tetragonal CrFe₂Pd₂ (space group I4/mmm, No. 139), at 3 GPa / r2SCAN meta-GGA (remark: doubtful) / electronic density of states near the Fermi level (within about 0.2 eV) 0.614 states/eV per atom / spin polarisation near the Fermi level -37.42 % / largest single-site spin moment (m_max) 3.155 Bohr magnetons
monoclinic Ag₃PdNi (space group P2/m, No. 10) / MACE-MPA-0 (machine-learned potential) / lowest Γ-point phonon frequency excluding acoustic modes (imaginary reported as negative) -56.24 cm-1
orthorhombic Au₂CuAl (space group Cmmm, No. 65) / r2SCAN meta-GGA / electronic density of states near the Fermi level (within about 0.2 eV) 0.255 states/eV per atom / mean magnitude of the group velocity on the Fermi surface 11.69 10⁵ m/s / direction-averaged Drude plasma frequency 8.228 eV / orientation-averaged ρλ product 9.090 10⁻¹⁶ Ω m²
rhombohedral ordered Ba₀.₅Sr₀.₅Te (space group R-3m, No. 166), +3% [11-20] uniaxial strain, lateral dimensions fixed / SG4 / low-frequency dielectric constant 13
Bi4As2Se3 (space group P-3m1) / r2SCAN+D3(BJ) / lowest Γ-point phonon frequency excluding acoustic modes (imaginary reported as negative) 17.28 cm-1
brookite TiO₂ (space group Pbca, No. 61) / M05-2X / calculated bandgap 7.4 eV [experiment: band gap = 3.2 eV (brookite, approximate)]
tetragonal Pt₂CuAl (space group P4/mmm, No. 123) / DFT (PBEsol) / electronic density of states near the Fermi level (within about 0.2 eV) 0.190 states/eV per atom / mean magnitude of the group velocity on the Fermi surface 6.193 10⁵ m/s / direction-averaged Drude plasma frequency 4.097 eV / ħω_p,ab 3.652 eV / Drude plasma frequency for light polarized along c 4.867 eV / orientation-averaged ρλ product 21.04 10⁻¹⁶ Ω m²
CsMg4P3 (space group P4/mmm) / DFT (PBEsol) / calculated minimum direct energy gap 1.325 eV
orthorhombic ordered Cd₀.₂₅Hg₀.₇₅S₀.₂₅Te₀.₇₅ (space group Amm2, No. 38) / AM05 / cell volume per atom 33 Å³/atom
cubic Pd₂Si (space group Fm-3m, No. 225) / rev-vdW-DF2 / cell volume per atom 16 Å³/atom [experiment: Pd2Si (P-62m): volume = 13.94 Å³/atom (diffraction)]
beta-Sn (space group I41/amd), +1% uniaxial strain along [001], other dimensions held / LDA+SOC (remark: without LO-TO splitting) / ω_max(Γ) 134 cm-1 [experiment: Sn (β-Sn, I41/amd): highest zone-centre phonon = 126.6 cm⁻¹ (Γ5 mode, zero-pressure value of fit to pressure data, Raman spectroscopy)]
trigonal RbCdInBr₆ (space group P312, No. 149) / r2SCAN+D3(BJ)-ATM / cell volume per atom 36 Å³/atom
rhombohedral ZnHfN₂ (space group R-3m, No. 166) / DFT (PBEsol) / second-order elastic constant C13 104.0 GPa / second-order elastic constant C33 326.7 GPa / second-order elastic constant C44 21.30 GPa / isotropic Poisson ratio (VRH) 0.385
cubic HfAuMg₂ (space group F-43m, No. 216) / RPA@r2SCAN / formation energy per atom -0.2 eV atom⁻¹
tetragonal FrNaHgS₂ (space group I-4m2, No. 119) / r2SCAN meta-GGA (remark: doubtful) / low-frequency dielectric constant 14
rhombohedral KSr₂O₆I (space group R-3, No. 148) / DFT-LDA (remark: without LO-TO splitting) / ω_max(Γ) 675 cm-1